Simulation summary

According to PBEsol0, indium germanate in Fd-3m, no. 227 ((110) in-plane biaxial strain of +1%, no out-of-plane cell relaxation) has a calculated band gap of 3.52 eV. As measured, unstrained In2Ge2O7 (C2/m) has a band gap of 4.43 eV.
According to HSE06 hybrid DFT, thortveitite-type scandium disilicate ((001)-plane biaxial strain: +3%) has a calculated band gap of 6.09 eV.
According to DFT (PBEsol), nickel monoaluminide in R-3m, no. 166 (-1.6% uniaxial strain parallel to [1-100]) has a calculated band gap of 0.00 eV. When unstrained NiAl (CsCl structure, Pm-3m) is measured, the band gap is 0 eV (metallic, no gap).
According to HSE06@PBE, boron arsenate in P21, no. 4 (15 GPa) has a calculated band gap of 6.18 eV.
At the LAK level, InGaO3 in Cm, no. 8 shows a calculated band gap of 2.07 eV. Experiment gives InGaO3 (β-Ga2O3 type, C2/m) a band gap of 3.3 eV (approximate).
According to PBEsol+D3, Pb2Cs2Cl3Br3 in P4mm, no. 99 has a calculated band gap of 1.67 eV. In the lab, CsPbBr1.5Cl1.5 (alloy, Pnma) shows a band gap of 2.72 eV.
According to PBEsol+D3(BJ), zincblende beryllium oxide has a calculated band gap of 6.70 eV. Measurements on BeO (P63mc) find a band gap of 10.6 eV.
According to AM05, NiFeO2 in P3m1, no. 156 has a calculated band gap of 0.00 eV.
According to PBE0@PBE, Al2TeSe in R3m has a calculated band gap of 2.23 eV.
At the mBJ level, cubic perovskite potassium nickel trifluoride in Pm-3m, no. 221 (+2.4% strain along the [110] axis, no transverse cell relaxation) shows a calculated band gap of 6.40 eV. Experiment gives unstrained KNiF3 (cubic perovskite, Pm-3m) a band gap of 6.2 eV (approximate value).
At the r²SCAN+D3(BJ) level, Mo3WSTe7 in Pm, no. 6 (shear strain of +4.5% between the [010] and [001] directions) shows a calculated band gap of 0.00 eV.
According to DFT (PBEsol), ZnPtZr4 in C2/m, no. 12 (+3% uniaxial strain parallel to [100]) has a calculated band gap of 0.00 eV.
At the DFT-LDA level, TlYS2 in P63/mmc, no. 194 shows a calculated band gap of 1.16 eV.
According to DFT (PBE), a free-standing 2D crystal of BiSbTe3 has a calculated band gap of 0.72 eV.
According to GW (G0W0@PBEsol), HfIn2MgO6 in P-3m1, no. 164 (+2.25% uniaxial strain parallel to [11-20]) has a calculated band gap of 2.81 eV.
According to HSE06@PBE, Ga4TeSe2S in P3m1, no. 156 (25% unlike-species pairs, P3m1 ordering) has a calculated band gap of 1.04 eV.
At the HSE06 hybrid DFT level, zincblende cadmium selenide in F-43m, no. 216 shows a calculated band gap of 1.23 eV. As measured, it has a band gap of 1.7 eV (sphalerite, 300 K, direct).
At the DFT-LDA level, Cd2PF in R-3m, no. 166 (10 GPa) shows a calculated band gap of 0.00 eV.
According to DFT-LDA, 1T-SnSSe has a calculated band gap of 0.57 eV. In experiments on SnSSe (alloy, P-3m1), the band gap is 1.59 eV (nanostructure, diffuse reflectance).
At the DFT (PBEsol) level, monoclinic KO3Cl in P21/m, no. 11 shows a calculated band gap of 5.43 eV. Measurements on it find a band gap of 8.0 eV (reflection and photoemission yield spectra).
At the B3LYP level, Ti2CaBaO6 in P4/mmm, no. 123 (-0.5% uniaxial strain parallel to [110]) shows a calculated band gap of 3.57 eV.
At the HSE06 hybrid DFT level, CdHgMn2S4 in P3m1 (remark: not the ground state) shows a calculated band gap of 1.31 eV.
According to DFT-LDA, AlGa2BN4 in R3m, no. 160 has a calculated band gap of 2.88 eV.
According to HSE06 hybrid DFT, SiGe2N4 in P21/m has a calculated band gap of 4.50 eV.
At the PBE0@PBE level, GaAl2N3 in P3m1 (-2% biaxial strain in the (0001) plane) shows a calculated band gap of 4.81 eV. Experiment gives GaAl2N3 (alloy, P63mc) a band gap of 4.87 eV (film, optical transmittance and reflectance).
According to HSE06 hybrid DFT, a sheet of CuTe2Br (on the lattice of CuTe2Cl) has a calculated band gap of 1.85 eV.
At the DFT-LDA level, LiOsO3 in R-3c (+1.5% biaxial strain in the (0001) plane) shows a calculated band gap of 0.00 eV.
According to r2SCAN meta-GGA, Al4Mg3 in C2/m, no. 12 ((001)-plane biaxial strain: -1%) has a calculated band gap of 0.00 eV.
At the HSE06@PBE level, MgBaLi2P2O8 in P-3m1, no. 164 shows a calculated band gap of 6.77 eV.
According to MS2, a free-standing 2D crystal of NiH2O2 has a calculated band gap of 1.44 eV.
According to HSE06@PBE, ZnPb2F6 in I4/mmm, no. 139 has a calculated band gap of 5.83 eV.
At the PBE0 level, DyTaO4 in P2/c shows a calculated band gap of 6.33 eV.